crystal; symmetry; case; method; V/N [Å^3/atom]; measured
Cs2TlBiBr6; Fm-3m; -0.8% biaxial strain in the (001) plane; PET-OMAD-S+D3(BJ) (machine-learned potential); 38.4; -
TaNb2V2N5; R3m, #160; 8 GPa; PBE; 9.7; -
Ga4As3Sb; Amm2, #38; -; r2SCAN; 24.3; -
Ba2Bi2O2Se3; C2/m, #12; under uniaxial strain of -1.5% in the [010] direction; PBEsol; 26.0; unstrained Ba2Bi2O2Se3 (P21/c): volume = 26.45 Å³/atom (295 K, diffraction)